Simulation summary

[HSE06] tetragonal TiCuAl2 [P4/mmm]: calculated E_g = 0.00 eV
[evGW@r2SCAN] monoclinic C4H4O2 [P21], +1% (001) biaxial strain: calculated E_g = 8.01 eV
[HSE06] Sc3Pt4Zn2 [C2/m]: calculated E_g = 0.00 eV
[DD-r2SCANH] BaGa2Se4 [Cccm], +2.25% biaxial strain in the (010) plane, other dimensions held: calculated E_g = 3.27 eV
[HSE06] SbPTe2S4 [P1], on the lattice of AsPTe2S4: calculated E_g = 1.33 eV
[GW (G₀W₀@PBEsol)] rhombohedral YIn5AlN7 [R3m], -1% (0001) biaxial strain: calculated E_g = 1.26 eV
[PBEsol+SOC] trigonal Cr2FeCo9N3 [P-3m1]: calculated E_g = 0.00 eV
[HSE06] Sc4SiSe2S [Cmmm]: calculated E_g = 0.00 eV
[r2SCAN0] rhombohedral Ba2LaRuO6 [R-3]: calculated E_g = 3.56 eV
[HSE06] HfV3O6 [R-3], on the lattice of HfNb3O6: calculated E_g = 2.22 eV
[HSE06] Sc3CoRh2Pt6 [C2/m], -3.6% biaxial strain in the (001) plane: calculated E_g = 0.00 eV
[HSE06] Rh2CuNiAl2 [Fmm2]: calculated E_g = 0.00 eV
[PBEsol+SOC] Sc4BiSe3 [Pmmm], +2.4% uniaxial strain along [010]: calculated E_g = 0.00 eV
[r²SCAN] Cd5OTe4 [I-4m2], -1.2% uniaxial strain along [001]: calculated E_g = 0.88 eV
[LDA] Cd2HgZnS4 [Pm], +3% biaxial strain in the (001) plane, other dimensions held: calculated E_g = 0.40 eV
[GW (G₀W₀@HSE06)] monoclinic Sr3WS6 [C2/m]: calculated E_g = 1.26 eV
[HSE12s] tetragonal Ag2AuAl [P4/mmm]: calculated E_g = 0.00 eV
[HISS] tetragonal GdAg2In [P4/mmm], ordered, space group P4/mmm, 67% unlike pairs: calculated E_g = 0.00 eV
[HSE06] Cd2Sn2S3Te [Cm], on the lattice of Pb2Sn2S3Te: calculated E_g = 1.03 eV
[HSE06] HfIr [P4/mmm]: calculated E_g = 0.00 eV
[vdW-DF-C09] triclinic C16H4Cl4N4 [P-1]: calculated E_g = 1.61 eV
[LDA] Hf4MnFe3 [P4/mmm]: calculated E_g = 0.00 eV
[HSEsol] hexagonal Ba3Ti2O3S4 [P63]: calculated E_g = 2.08 eV
[PBEsol] cubic Lu3TiO [Pm-3m]: calculated E_g = 0.00 eV
[LDA] fcc Rn, starting from the R-3m structure: calculated E_g = 4.38 eV
[TASK] orthorhombic Sn3SeTe2 [Immm], fixed Ge3SeTe2 cell: calculated E_g = 0.00 eV
[HSE06] TaRhCoHg [I-4m2]: calculated E_g = 0.00 eV
[r2SCAN+D3(BJ)] hexagonal arsenic monosulfide [P63mc]: calculated E_g = 0.00 eV [expt.: AsS (P21/c): band gap = 2.4 eV (single crystal, photoconductivity threshold)]
[HSE06] NiAs-type aluminum arsenide, -1% (0001) biaxial strain: calculated E_g = 0.00 eV [expt.: unstrained AlAs (cubic, F-43m): band gap = 2.16 eV (indirect)]
[rVV10] orthorhombic CH3Cl [Cmc21], at 6 gigapascals: calculated E_g = 5.17 eV
[rev-vdW-DF2] tetragonal mercurous iodide [I4/mmm]: calculated E_g = 1.24 eV [expt.: band gap = 2.37 eV (at 300 K, by optical absorption, on a single crystal)]
[PBEsol+SOC] cubic Mn3Pt [Pm-3n]: calculated E_g = 0.00 eV [expt.: Mn3Pt (cubic L1_2, Pm-3m): band gap = 0 eV (metallic, no gap)]